Calculated properties

compound & space group & case & theory & remark & result & measured \\
\hline
ZnSn2 & Fm-3m & neutral Sn interstitial, 24-atom cell, Sn-rich & vdW-DF3-opt1 & doubtful: it includes the strain energy of another functional's geometry & E_form 1.33 eV & - \\
La3SnO & R-3m & Cl-on-O substitution (Cl(O)), 1/7 substitution & r2SCAN meta-GGA & - & density of states within about 0.4 eV of the Fermi energy 0.915 states/eV per atom & - \\
L12 FePd3 & - & - & DFT-LDA & - & density of states within about 0.4 eV of the Fermi energy 1.048 states/eV per atom; DOS spin polarization near EF -54.51 %; largest atomic spin magnetic moment 3.252 μB & ordered moment 3 μB (for Fe, neutron diffraction) \\
(11-20) BaSrTe2 surface & R3m & thickness t = 4.7 Å & HSE06 hybrid DFT & - & mean nearest-neighbor separation 3.160 Å; film thickness (nucleus to nucleus) 2.679 Å; shortest interatomic distance 3.115 Å & - \\
RuRh2NiAl4 & P4mm & neutral Rh vacancy (8-fold site), 32-atom cell, from the pure elements & r2SCAN+SOC & - & E_form 2.63 eV & - \\
ScTiNi2 & P4/mmm & - & BEEF-vdW & - & computed E_gap 0.00 eV & - \\
NbCuSe2 & P63mc & neutral interstitial H (H(i)), vs. pure elements, 32 atoms/cell & rVV10 & doubtful: it includes the strain energy of another functional's geometry & E_form 0.70 eV & - \\
Cu5GaAl2 & I4/mmm & (100) surface, 8.4 Å film & DFT (PBEsol) & - & work function Φ 4.70 eV & - \\
hexagonal perovskite Ba5Ta4O15 & - & Nb-on-Ba substitution (Nb(Ba)) (site 1 of 3), 1/5 substitution & DFT (PBEsol) & - & net μ_spin per cell 1 μB & - \\
CrRh2 & I41/amd & (001) surface, 11.3 Å film & DFT (PBEsol) & - & computed E_gap 0.00 eV & - \\
Ni2In2Bi & P3m1 & Pb-on-Bi substitution (Pb(Bi)), 1/6 substitution & r2SCAN meta-GGA & - & substitution energy E_sub -0.21 eV & - \\
(010) Ag2Al surface & P21/m & thickness t = 6.0 Å & r2SCAN+SOC & doubtful: it includes the strain energy of another functional's geometry & specific surface energy 1.03 J/m² & - \\